Compound & Symmetry & Functional & Remark & Result & observed \\
\hline
CaCoSi3 & I4mm & DFT-r2SCAN & - & energy of formation -0.42 eV/atom & - \\
Mn4SiO6 & I-4 & r²SCAN+U & - & calculated least direct gap 2.45 eV & - \\
Fe2W2O9 & I4/m & DFT-PBE & - & calculated band gap 1.59 eV & - \\
MnWO4 & I41md & DFT-r2SCAN & - & volume 11.5 Å³/atom & MnWO4 (P2/c): volume = 11.50 Å³/atom (diffraction) \\
Li2MgF4 & C2/m & r²SCAN+U & - & energy of formation -3.43 eV/atom & - \\
FeThI5Br & C2/m & r²SCAN+U & - & net moment 0.00 μB/atom & - \\
LaFe2O3N & P6322 & DFT-PBE & - & net moment 0.00 μB/atom & - \\
CaCoNi2 & R-3m & DFT-r2SCAN & - & volume 14.6 Å³/atom & - \\
Co4OBr6 & F-43m & r²SCAN+U & - & largest atomic moment 2.48 μB; magnetisation 0.00 T; lead of parallel spins over the best other order -36.1 meV per magnetic atom & - \\
LaBO3 & Pnma & DFT-HSE06 & - & calculated least direct gap 6.72 eV; density 5.31 g/cm³; energy above competing phases -73 meV/atom & LaBO3 (high-temperature monoclinic, P21/m): density = 5.06 g/cm³ (directly measured density) \\
In2ZrBr6 & P-3 & r²SCAN+rVV10 & - & net moment 0.00 μB/atom & - \\
MnMo2O7 & P63/m & r²SCAN+U & - & volume 19.6 Å³/atom & - \\
LaHCl2 & P63/mmc & DD-r²SCANH with spin-orbit coupling & - & excess of the least direct gap over the band gap by DD-r2SCANH 0.11 eV & - \\
KZnAl2As3 & P42/mmc & DFT-HSE06 & - & calculated least direct gap 1.00 eV & - \\
LiCu2PS4 & I-42m & DFT-r2SCAN & - & density 3.41 g/cm³; energy above competing phases -8 meV/atom; cohesive energy 3.69 eV/atom & - \\
Cs3AsO4 & I-42m & DFT-PBE & - & net moment 0.00 μB/atom & - \\
Ra2MgCl6 & P2_1/c & DFT-HSE06 & - & calculated band gap 6.55 eV & - \\
Ce2CrMoO6 & P2_1/c & DFT-r2SCAN & - & largest atomic moment 2.28 μB; magnetisation 0.19 T; lead of parallel spins over the best other order -47 meV per magnetic atom & - \\
Mg2SnS4 & Pnma & r²SCANh & - & net moment 0.00 μB/atom & - \\
M-type LuTaO4 & C2/c & GW (G₀W₀@r²SCAN) & - & calculated band gap 6.35 eV & - \\
Na2MgSiS4 & I-4 & r²SCAN+rVV10 & - & energy of formation -1.28 eV/atom & - \\
Lu2CCl2 & R-3m & DD-r²SCANH with spin-orbit coupling & - & calculated band gap 2.04 eV & - \\
TlCaCl3 & Pm-3m & DFT-r2SCAN & - & energy of formation -2.10 eV/atom & - \\
Fe2O3 & Imm2 & DFT-PBE & - & energy of formation -1.27 eV/atom & Fe2O3 (α, R-3c): formation enthalpy = -824.2 kJ/mol (298 K) \\
BaOs2As2 & I4/mmm & DFT-PBE & - & density 10.12 g/cm³; energy above competing phases 153 meV/atom; cohesive energy 5.29 eV/atom; states at Fermi level 0.44 per eV per atom & - \\
Be2ScF7 & C2 & DFT-r2SCAN & - & energy of formation -3.79 eV/atom & - \\
HoMgIn & P-62m & DFT-r2SCAN & - & volume 24.9 Å³/atom & - \\
Ta3Cu2Si2 & I4/mmm & DFT-PBE & - & energy of formation -0.34 eV/atom & - \\
PrMnCo4 & Cmmm & DFT-r2SCAN & 4f moments left out & largest atomic moment 3.71 μB; magnetisation 1.26 T; size of the spin polarisation at Fermi level 57 %; lead of parallel spins over the best other order 85 meV per magnetic atom & - \\
InTaSe2 & P-6m2 & r²SCAN+rVV10 & - & density 8.07 g/cm³; energy above competing phases -17 meV/atom; cohesive energy 4.84 eV/atom; states at Fermi level 0.36 per eV per atom & - \\
K2AgBiCl6 & Fm-3m & r²SCAN+rVV10 & - & density 3.36 g/cm³; energy above competing phases 81 meV/atom; cohesive energy 3.07 eV/atom & - \\
CsRbCoO3 & Ama2 & r²SCAN+U & - & calculated band gap 1.82 eV & - \\